Calculated properties

crystal; symmetry; system; functional; remark; result; measured
Co2 Mn1 Sn1; P4/mmm; -; HSE06; doubtful; average volume per atom 14.6 A^3/atom; Co2 Mn1 Sn1 (Fm-3m): volume 13.57 Å³/atom (diffraction)
NaMgSb; F-43m; -; PET-OMat-S (machine-learned potential); -; enthalpy of formation -0.44 eV atom⁻¹; -
MnPd2In; Fm-3m; +1.5% biaxial strain in the (001) plane, other dimensions held; LAK; -; net magnetic moment μ 1.10 Bohr magnetons per atom; -
Ba1 Pb3 S4; Cmmm; -0.8% [010] uniaxial strain; DSH; -; calculated band gap Eg 1.40 eV; -
caesium dichloroiodide; R-3m; -; r²SCAN; -; low-frequency dielectric constant 7.8; -
Ir2 Ru1 W1; I-4m2; keeping the WRuNi2 lattice; r²SCAN; -; "mean nearest-neighbour (NN) spacing 2.606 angstrom; mean Ir-site bond distance (CN = 12) 2.609 angstrom"; -
Cd5HgS2Te4; P3m1; -; Stillinger-Weber (force field); -; lowest optical phonon frequency at Γ (imaginary shown as negative) 26.45 1/cm; -
KTlCu2Br3Cl; P1; -; HSE06; -; calculated band gap Eg 3.92 eV; -
Cu1 Ge1 Zr1; P4/nmm; -; PBEsol; -; "electronic density of states near the Fermi level (within about 0.2 eV) 0.397 states/eV per atom; Hill shear modulus 84.05 GPa; Hill Young's modulus EH 212.2 GPa; elastic stiffness c11 241.0 GPa; elastic stiffness c12 97.47 GPa; elastic stiffness c13 103.8 GPa"; -
Cd4ZnS3Se2; Imm2; -; r²SCAN; -; orientationally averaged effective hole mass (harmonic average) 0.361 m_0; -
Ba1 Sr1 Zn1; P4/mmm; -; HSE06; doubtful: it includes the strain energy of another functional's geometry; enthalpy of formation -0.11 eV atom⁻¹; -
Al4 C2 S1 Se1; I-4; -; HSE12s; -; CBM effective mass 0.31 m_0; -